First-principles data

W2CGe in R3m, #160; hybrid DFT (HSE06); computed bandgap energy 0.00 eV
NbPt3 in Pm-3m, #221, on the lattice of NbRh3; DFT-PBEsol; softest optical mode frequency at q = 0 (negative if unstable) 134.7 cm-1
CdO in Fm-3m, -2.25% biaxial strain in the (110) plane, other dimensions held; DFT (r2SCAN) (remark: without LO-TO splitting); top zone-centre optical mode 324 cm-1 [experiment: unstrained CdO (rocksalt, Fm-3m): highest zone-centre phonon = 262 cm⁻¹ (infrared measurements)]
MgRuSn2O6 in C2/m, #12; DFT-PBEsol; softest optical mode frequency at q = 0 (negative if unstable) -69.31 cm-1
V2B3 in Cmcm, -2% biaxial strain in the (001) plane; MACE-MPA-0 (machine-learned potential); mean atomic volume 8.1 Å^3/atom [experiment: unstrained V2B3 (Cmcm): volume = 8.41 Å³/atom (diffraction)]
Ta2CoAl3 in R-3m; DFT (r2SCAN); cell length a 5.062 Å; length of lattice vector c 11.78 Å; calculated density 9.560 g/cm³; average nearest-neighbor distance ⟨dNN⟩ 2.592 Å; shortest Ta–neighbor distance in the first coordination shell 2.881 Å; maximum first-shell Ta–neighbour separation r_max 3.101 Å
2H-tungsten diselenide, +2.25% shear strain between [1-100] and [11-20]; DFT (LDA); E_strain 2.619 meV per atom; σ_shear 1.896 GPa
Ba2AuSi in R3m; DFT (r2SCAN); phonon-limited basal-plane resistivity at room temperature 40.98 μΩ-cm; phonon-limited resistivity along the c axis at room temperature 147.4 μΩ-cm; e-ph coupling constant 0.346; electronic mean free path at room temperature 7.293 nm
CuPN2 in I-42d, -1.2% uniaxial strain along [001]; HSE06+BSE; refractive index at 589 nm including excitonic effects 2.433
Y3AlIn2O9 in Cc; DD-r²SCANH; computed bandgap energy 5.20 eV
YTeBr in P4/nmm, #129; DFT-PBEsol (remark: doubtful); total (electronic + ionic) dielectric constant 22.5
Hf3Nb5Ru4 in I4/mmm, #139, -2% uniaxial strain along [001]; DFT-PBEsol; mean atomic volume 16.8 Å^3/atom
L12 Mn3Pt in Pm-3m, #221, -1.2% uniaxial strain along [110]; mBEEF; net magnetization 3.16 μ_B/atom
zinc-blende ZnSe, -3% uniaxial strain along [001]; SOGGA; softest optical mode frequency at q = 0 (negative if unstable) 212.4 cm-1
scandium(III) telluride in R-3c, #167; DFT (r2SCAN); computed bandgap energy 0.68 eV
CsNaSe in P-6m2; DFT-PBEsol; computed minimum vertical band gap 1.649 eV